At the r2SCAN meta-GGA level, Ca2SiO4 (Pna21) shows a V/N of 12.9 Å³ per atom. When Ca2SiO4 (P21/c) is measured, the volume is 12.32 Å³/atom (diffraction).

According to r2SCAN meta-GGA, Be2Ir2Mg (P4/mbm) has a V/N of 11.7 Å³ per atom.

According to r2SCAN meta-GGA, Cu21Mn3Si3O32P5 (P1) has a V/N of 12.1 Å³ per atom.

According to r2SCAN meta-GGA, MoTb2Si2 (C2/m) has a V/N of 20.6 Å³ per atom.

At the r2SCAN+rVV10 level, CoAc2Si (P-3m1) shows a V/N of 29.4 Å³ per atom.

According to r2SCAN+rVV10, PtSbI (P21/m) has a V/N of 28.9 Å³ per atom.

According to r2SCAN+rVV10, layered hexagonal MoMgN2 has a V/N of 9.6 Å³ per atom. Measurements on it find a volume of 9.68 Å³/atom (298 K, diffraction).

According to r2SCAN+U+rVV10, In2Mg2Se5 (R3m) has a V/N of 26.7 Å³ per atom.